First-principles data

Task: estimate the PBE+D3(BJ) result for Zr$_4$S$_5$SeTe$_2$ (space group P3m1, trigonal) (under 2 GPa pressure).
Answer: density of states within about 0.4 eV of the Fermi level 0.488 states/eV per atom

Experimentally, MgNiFe4O8 (alloy, Fd-3m) has a saturation moment per atom of 0.2132 μB (nanostructure, 5 K, SQUID saturation magnetization).
Task: estimate the LDA+U result for the magnesium nickel iron oxide MgNiFe4O8 (space group R3m) (-2.4% biaxial strain parallel to (0001), zero out-of-plane strain) (remark: not the ground state).
Answer: magnetic moment 1.57 μB/atom

When Au2O3 (Fdd2) is measured, a = 10.52, b = 12.827, c = 3.838 Å (diffraction, on the paper's own axes). When unstrained Au2O3 (Fdd2) is measured, the density is 11.33 g/cm³.
Q: What does PBEsol give for Au$_2$O$_3$ (gold(III) oxide) (space group Fdd2, orthorhombic) (uniaxial strain ∥ [001]: +1.6%)?
A: The lattice constant a is 10.42 Å, the lattice constant b is 12.77 Å, the lattice constant c is 3.972 Å, the density is 11.11 g/cm³, the mean distance to the nearest neighbour is 1.979 Å and the shortest distance from Au to its first shell of neighbours is 1.960 Å.

Q: What does r²SCAN give for W$_3$VS$_8$ (space group P-6m2, hexagonal)?
A: The magnetic moment is 0.08 μB/atom.

Experimentally, ZrO2 (Fm-3m) has a volume of 10.99 Å³/atom (diffraction).
Q: What does PBEsol give for cubic ZrO2 (space group Fm-3m)?
A: The volume is 10.8 Å³/atom.

Q: What does PBE give for CoPd$_3$GeSi$_3$ (space group Pm, monoclinic) (under 8 GPa pressure)?
A: The lattice constant a is 5.550 Å, the lattice constant b is 3.303 Å, the lattice constant c is 6.076 Å, the density is 7.979 g/cm³, the mean distance to the nearest neighbour is 2.374 Å and the shortest distance from Co to its first shell of neighbours is 2.291 Å.

Task: estimate the r²SCAN result for TaMoN$_2$ (space group P6$_3$/mmc, hexagonal).
Answer: density of states within about 0.2 eV of the Fermi level 0.251 states/eV per atom

Q: What does GFN1-xTB (tight binding) give for ZrTi$_3$Se$_8$ (space group Cmmm, orthorhombic) (remark: doubtful: it relaxed to a cell whose proportions differ from the given one's by over 8%; without LO-TO splitting)?
A: The highest zone-center phonon is 267 cm-1.

Q: What does PBE+U give for Rb$_3$CrSi$_2$O$_7$ (space group C2/c, monoclinic)?
A: The lattice constant a is 8.971 Å, the lattice constant b is 17.91 Å, the lattice constant c is 7.286 Å and the β of the conventional cell is 125.9 °.

Q: What does r²SCAN give for HfW2TiO8 (space group P2/m) (+2.4% biaxial strain in the (001) plane)?
A: The longest distance from W to its first shell of neighbours is 2.056 Å and the strain normal to the (001) plane is -3.255 %.

Q: What does PBE give for an atomically thin sheet of TaWSe$_4$?
A: The formation energy is -0.67 eV/atom.

Q: What does PBE+U give for MnCo2P2O8 (space group P21/c)?
A: The largest spin moment on one atom is 4.660 μB.

Task: estimate the PBEsol result for Tl2OsCl3Br3 (space group Fmm2) (+1.2% biaxial strain in the (001) plane).
Answer: longest distance from Os to its first shell of neighbours 2.468 Å and strain normal to the (001) plane -1.384 %

Task: estimate the PBEsol result for Ag2CO3 (space group P21/m).
Answer: lowest optical phonon at the zone centre (negative if imaginary) 17.30 cm⁻¹

Q: What does SevenNet-0+D3(BJ) (machine-learned potential) give for MgBi$_2$TiO$_6$ (space group R-3, rhombohedral) (+3% biaxial strain parallel to (0001), zero out-of-plane strain)?
A: The energy relative to the unstrained cell is 18.20 meV/atom and the mean in-plane stress, positive in tension is 7.260 GPa.

Task: estimate the PBE result for Sn$_2$Si$_5$C$_2$Ge$_5$ (space group R3m, rhombohedral) (uniaxial strain ∥ [0001]: -1%).
Answer: density of states within about 0.4 eV of the Fermi level 0.115 states/eV per atom, energy relative to the unstrained cell 1.125 meV/atom and uniaxial stress, positive in tension -1.706 GPa